DFT results

Crystal, Symmetry, Case, Theory, Remark, Calculated bandgap [eV], observed
NbRh, "P4/mmm, #123", -, PBEsol, -, 0.00, "band gap 0 eV (L1_0, a metal, no gap)"
MgCdHg2Se4, "Pm, #6", using the MgCdHg2S4 cell parameters, r²SCAN+D3(BJ)-ATM, "doubtful: a control may not isolate what it is meant to, or may not be quite as described", 1.15, -
Hg2GeSiBi4, I-4, -, r2SCAN, -, 0.00, -
Zn2SnPbSb4, I-4, -, r²SCAN+SOC, -, 0.00, -
RbCaSbI6, "P312, #149", -0.75% (0001) biaxial strain, r2SCAN, -, 2.85, -
In6NP4As, "R3, #146", +2% (0001) biaxial strain, r²SCAN0, doubtful, 1.13, -
B4As3P, P-43m, -, HSE06, -, 1.87, -
BeZn2CdS4, "P-42m, #111", -, evGW@r²SCAN, -, 3.96, -
In5BiS2Se2Te5, "Cm, #8", -, HSE06+D3(BJ), -, 0.83, -
NaAgTe, "P63/mmc, #194", -, r²SCANh, -, 1.24, -
YAlCO, "R-3m, #166", -, LDA, -, 0.51, -
WCu4Al, "Cmmm, #65", -, rev-vdW-DF2, -, 0.00, -
NdInO, "P4/nmm, #129", -, HSE06, -, 0.00, -
Au2BrI, "P-421m, #113", -, DSH, -, 3.09, -
GaAlS2Se, "Cm, #8", "under biaxial strain of +1% in the (100) plane, other dimensions fixed", HSE06, -, 2.90, -
Ruddlesden-Popper Sr2TiO4, I4/mmm, +2.25% shear strain between [001] and [110], HSE06, -, 3.49, "unstrained Sr2TiO4 (I4/mmm): band gap 3.5 eV (powder, UV-Vis against BaSO4)"
hexagonal Mn3Ge, "P63/mmc, #194", "under uniaxial strain of -2.25% in the [0001] direction, other dimensions fixed", HSE06, -, 0.00, "unstrained Mn3Ge (phase not stated): band gap 0 eV (a metal, no gap)"
rutile SnO2, P42/mnm, -, HSE06, -, 2.86, band gap 3.6 eV (n-type)
La2AgIn3, "Cm, #8", -, HSE06, -, 0.00, -
CuGaSeTe, "I212121, #24", +0.8% (100) biaxial strain, HSE06, -, 1.17, "CuGaSeTe (I-42d): band gap 1.4 eV (film, optical transmittance and reflectance)"
Y2Ga2Al3As7, "R3m, #160", using the In2Ga2Al3As7 cell parameters, HSE06, -, 1.74, -
Ti3VC2, "R-3m, #166", -, HSE06, -, 0.00, -
CaHfSiO5, "C2/c, #15", -, DD-RSH-CAM, -, 8.60, -
YScAl2N4, "C2/m, #12", +1.5% (001) biaxial strain, LMBJ, -, 1.72, -